Calculated properties

SnZr<sub>2</sub>SrBa<sub>2</sub>O<sub>9</sub> (P3m1), under 16 GPa pressure by rigid-ion Morse (force field) -> cell volume per atom 13 Å^3/atom
B1 ZrN, uniaxially strained by +1.5% along [001] by revPBE -> cell volume per atom 12 Å^3/atom; vs measured: unstrained ZrN (Fm-3m): volume = 11.99 Å³/atom (diffraction)
high quartz (SiO<sub>2</sub>) by MACE-MPA-0+D3(BJ) (machine-learned potential) -> cell volume per atom 14 Å^3/atom; vs measured: volume = 13.23 Å³/atom (diffraction)
IrMo<sub>3</sub>O<sub>8</sub> (R-3), (0001)-plane biaxial strain: -1.6% by DFT-PBE -> cell volume per atom 10 Å^3/atom
PbHgPt<sub>10</sub>Si<sub>2</sub> (Pmmm) by PET-OMat-S (machine-learned potential) -> cell volume per atom 17 Å^3/atom
IrMn<sub>3</sub> (P6<sub>3</sub>/mmc), uniaxially strained by +3% along [1-100] by SevenNet-0 (machine-learned potential) -> cell volume per atom 12 Å^3/atom
MgCdBr<sub>2</sub>I<sub>2</sub> (Pmm2) by DFT (LDA) -> cell volume per atom 33 Å^3/atom
Zn<sub>2</sub>CdMgO<sub>4</sub> (Ima2) by MACE-MPA-0 (machine-learned potential) -> cell volume per atom 14 Å^3/atom
Li2IrO3 (C2/m), +2% uniaxial strain along [001] by SevenNet-0 (machine-learned potential) -> cell volume per atom 13 Å^3/atom
AlGaAs<sub>2</sub> (P3m1) by GFN1-xTB (tight binding) -> cell volume per atom 23 Å^3/atom
LuScO<sub>3</sub> (R-3c) by DFT-PBE -> cell volume per atom 13 Å^3/atom
TaZrN<sub>2</sub> (P-6m2), uniaxially strained by -1.5% along [11-20] by DFT-PBE -> cell volume per atom 11 Å^3/atom
Na<sub>2</sub>KCl<sub>3</sub> (Immm), uniaxially strained by +2% along [100] by AM05 -> cell volume per atom 26 Å^3/atom
Si<sub>6</sub>CGe<sub>5</sub> (P3m1), under 2 GPa pressure by GFN1-xTB (tight binding) -> cell volume per atom 21 Å^3/atom
NiIrTi<sub>2</sub>Si<sub>2</sub> (Pmn2<sub>1</sub>), (100)-plane biaxial strain: +1.5% by CHGNet 0.3.0 (machine-learned potential) -> cell volume per atom 14 Å^3/atom
BiO<sub>2</sub> (P4<sub>2</sub>/mnm), under 4 GPa pressure by DFT-PBEsol -> cell volume per atom 15 Å^3/atom; vs measured: BiO2 (P21/m) at ambient pressure: volume = 23.80 Å³/atom (298 K, diffraction)
HfAl<sub>2</sub>SrO<sub>6</sub> (R32), under 3 GPa pressure by DFT-PBE -> cell volume per atom 10 Å^3/atom
Ge<sub>2</sub>Si<sub>3</sub>C<sub>3</sub>Sn<sub>2</sub> (R3m) by SevenNet-0 (machine-learned potential) -> cell volume per atom 17 Å^3/atom
CdZnTe2 (P3m1) by MACE-MPA-0 (machine-learned potential) -> cell volume per atom 33 Å^3/atom
W3AlC2 (P63/mmc), +2.25% biaxial strain in the (0001) plane by DFT-PBEsol -> cell volume per atom 13 Å^3/atom
BiAgZn<sub>2</sub>O<sub>4</sub> (Pmc2<sub>1</sub>) by DFT-PBEsol -> cell volume per atom 13 Å^3/atom
SnCu<sub>2</sub>Te<sub>3</sub> (Cc) by DFT-r2SCAN -> cell volume per atom 29 Å^3/atom
MoNbS<sub>2</sub>Se<sub>2</sub> (P3m1) by GFN1-xTB (tight binding) -> cell volume per atom 18 Å^3/atom
Na3ScF6 (Fm-3m) by DFT-r2SCAN -> cell volume per atom 14 Å^3/atom; vs measured: Na3ScF6 (P21/c): volume = 13.20 Å³/atom (diffraction)
CrLaTeO<sub>6</sub> (P-31c), uniaxially strained by +1.5% along [11-20] by DFT-r2SCAN -> cell volume per atom 13 Å^3/atom
1H-AlCaSi, (0001)-plane biaxial strain: +1.5% by DFT-PBE -> cell volume per atom 23 Å^3/atom
Co<sub>3</sub>Zr<sub>2</sub>Li<sub>5</sub>O<sub>10</sub> (P1) by PBE+U -> cell volume per atom 10 Å^3/atom
W5MoN6 (Imm2), +3% biaxial strain in the (001) plane by PET-OMAD-S (machine-learned potential) -> cell volume per atom 10 Å^3/atom
Al<sub>2</sub>Ni (C2/m), (001)-plane biaxial strain: -2.25% by EAM (force field) -> cell volume per atom 13 Å^3/atom
Sn<sub>6</sub>Cu<sub>2</sub>Ag<sub>3</sub>Co (P-3m1) by DFT (LDA) -> cell volume per atom 19 Å^3/atom
InGaAs<sub>2</sub> (P3m1) by GFN1-xTB (tight binding) -> cell volume per atom 25 Å^3/atom
AlYLa<sub>2</sub>O<sub>6</sub> (P4/mmm) by DFT-r2SCAN -> cell volume per atom 13 Å^3/atom